Calculated properties

Cu2NiSn [P4/nmm]
functional: PBEsol
elastic constant C33: 168.6 GPa
elastic constant C44: 74.79 GPa
ν (Hill average): 0.374
polycrystalline P-wave velocity: 4.645 km/s
S-wave velocity of the polycrystalline material: 2.083 km/s
Debye temperature ΘD from the average sound velocity: 295.3 K

TaPtSi [P-62m]
functional: PBEsol
elastic constant C33: 345.5 GPa
elastic constant C44: 131.4 GPa
ν (Hill average): 0.297
polycrystalline P-wave velocity: 5.136 km/s
S-wave velocity of the polycrystalline material: 2.758 km/s
Debye temperature ΘD from the average sound velocity: 371.9 K
expt.: TaPtSi (Pnma): Debye temperature = 318 K (polycrystal, calorimetric, low-temperature specific heat)

Sr4Au3Sb [I4/mmm]
functional: PBEsol
elastic constant C33: 72.80 GPa
elastic constant C44: 21.80 GPa
ν (Hill average): 0.288
polycrystalline P-wave velocity: 3.040 km/s
S-wave velocity of the polycrystalline material: 1.659 km/s
Debye temperature ΘD from the average sound velocity: 181.5 K

Au4Pd4Ge [I4/mmm]
functional: r²SCAN
elastic constant C33: 161.5 GPa
elastic constant C44: 36.83 GPa
ν (Hill average): 0.406
polycrystalline P-wave velocity: 3.611 km/s
S-wave velocity of the polycrystalline material: 1.438 km/s
Debye temperature ΘD from the average sound velocity: 191.6 K

Mg5RhCu [P4/mmm]
functional: PBEsol
elastic constant C33: 77.35 GPa
elastic constant C44: 35.15 GPa
ν (Hill average): 0.305
polycrystalline P-wave velocity: 5.123 km/s
S-wave velocity of the polycrystalline material: 2.713 km/s
Debye temperature ΘD from the average sound velocity: 339.9 K

Sc4Ni3In [R-3m]
functional: HSE06
elastic constant C33: 168.6 GPa
elastic constant C44: 43.17 GPa
ν (Hill average): 0.331
polycrystalline P-wave velocity: 5.200 km/s
S-wave velocity of the polycrystalline material: 2.612 km/s
Debye temperature ΘD from the average sound velocity: 336.7 K

BaPbO2 [P4/mmm], lattice parameters set to BaCaO2 values
functional: LDA
elastic constant C33: 258.8 GPa
elastic constant C44: 29.91 GPa
ν (Hill average): 0.347
polycrystalline P-wave velocity: 4.633 km/s
S-wave velocity of the polycrystalline material: 2.244 km/s
Debye temperature ΘD from the average sound velocity: 291.6 K

TlRbLa2O4 [P-6m2], lattice parameters set to CsRbLa2O4 values
functional: r²SCAN
elastic constant C33: 86.87 GPa
elastic constant C44: 9.28 GPa
ν (Hill average): 0.338
polycrystalline P-wave velocity: 3.697 km/s
S-wave velocity of the polycrystalline material: 1.831 km/s
Debye temperature ΘD from the average sound velocity: 223.8 K

ScSiS3 [P-31m]
functional: HSE06+D3
elastic constant C33: 21.13 GPa
elastic constant C44: 3.18 GPa
ν (Hill average): 0.256

YGeTaO6 [P-31c], lattice parameters set to YTiTaO6 values
functional: PBEsol
elastic constant C33: 180.3 GPa
elastic constant C44: 75.60 GPa
ν (Hill average): 0.292
polycrystalline P-wave velocity: 6.173 km/s
S-wave velocity of the polycrystalline material: 3.343 km/s
Debye temperature ΘD from the average sound velocity: 481.0 K

Zr6RuGa2 [P-62m]
functional: HSE06
elastic constant C33: 185.7 GPa
elastic constant C44: 61.86 GPa
ν (Hill average): 0.291
polycrystalline P-wave velocity: 5.163 km/s
S-wave velocity of the polycrystalline material: 2.802 km/s
Debye temperature ΘD from the average sound velocity: 341.6 K

Li3NbO8 [I-42m]
functional: HSE06
elastic constant C33: 66.56 GPa
elastic constant C44: 17.34 GPa
ν (Hill average): 0.264
polycrystalline P-wave velocity: 5.492 km/s
S-wave velocity of the polycrystalline material: 3.109 km/s
Debye temperature ΘD from the average sound velocity: 467.0 K

HfZrAl [P6_3/mmc]
functional: vdW-DF
elastic constant C33: 181.3 GPa
elastic constant C44: 57.04 GPa
ν (Hill average): 0.284
polycrystalline P-wave velocity: 4.729 km/s
S-wave velocity of the polycrystalline material: 2.599 km/s
Debye temperature ΘD from the average sound velocity: 313.2 K

La3Mg4Y [P4/mmm], on the lattice of Sr3Mg4Y
functional: PBEsol
elastic constant C33: 32.28 GPa
elastic constant C44: 29.59 GPa
ν (Hill average): 0.213

V2CO [P6_3/mmc]
functional: PBEsol
elastic constant C33: 455.0 GPa
elastic constant C44: 95.06 GPa
ν (Hill average): 0.314
polycrystalline P-wave velocity: 8.429 km/s
S-wave velocity of the polycrystalline material: 4.389 km/s
Debye temperature ΘD from the average sound velocity: 703.8 K

Zr4TaC5 [I4/m]
functional: PBEsol
elastic constant C33: 548.9 GPa
elastic constant C44: 172.3 GPa
ν (Hill average): 0.204
polycrystalline P-wave velocity: 7.906 km/s
S-wave velocity of the polycrystalline material: 4.821 km/s
Debye temperature ΘD from the average sound velocity: 686.6 K